DFT results

- KCuH2O2 (C2): hybrid DFT (HSE06) calculated smallest direct gap 4.531 eV
- B1 SrTe, +2.4% strain along [001], no Poisson relaxation: GW (G0W0 from PBE) calculated smallest direct gap 3.724 eV; vs experiment: unstrained SrTe (Fm-3m): smallest direct gap = 3.6 eV (optical spectroscopy)
- Cd5S4Se (R3m), +1.6% biaxial strain in the (10-10) plane, other dimensions held: PBE+D3 calculated smallest direct gap 0.649 eV
- LaAgO2 (P63/mmc), at p = 20 GPa: HSE06@PBE calculated smallest direct gap 4.156 eV
- ordered Hf0.75Zr0.25O2 (P1), (001)-plane biaxial strain: +1%: DFT (PBEsol) calculated smallest direct gap 4.289 eV
- Al3PAs2 (I-4m2): r2SCAN0 calculated smallest direct gap 3.444 eV
- Mg2Si (Fm-3m): WC+SOC (remark: doubtful: the gap is so narrow that the bands may be crossed or inverted) calculated smallest direct gap 1.867 eV; vs experiment: smallest direct gap = 2.27 eV (antifluorite, E0 transition at k = 0, tentative assignment, electroreflectance)
- Ge8SSe7 (Pm), -1.2% uniaxial strain along [010]: HSE06@PBE calculated smallest direct gap 1.311 eV
- ordered Sn0.5Ge0.5S0.5Se0.5 (R3m): GW (G0W0 from PBE) calculated smallest direct gap 0.450 eV
- Na3AlP2 (C2/c), (001)-plane biaxial strain: -3%: GLLB-SC calculated smallest direct gap 3.775 eV
- NaYSi2O6 (P4/mmm), at p = 4 GPa: GLLB-SC calculated smallest direct gap 8.581 eV
- ordered Sc0.875In0.125N (P2/m): r2SCANh calculated smallest direct gap 1.426 eV
- ordered Ga0.5Al0.5N (R3m), -1.5% [11-20] uniaxial strain: PBE0@PBE calculated smallest direct gap 4.646 eV
- ZrSSe, free-standing 2D crystal: GFN1-xTB (tight binding) calculated smallest direct gap 0.776 eV
- CaHBO3 (P21/c), (001)-plane biaxial strain: +1%: RPBE+D3 calculated smallest direct gap 5.202 eV
- TiGeO4 (Cmmm): SCAN calculated smallest direct gap 1.669 eV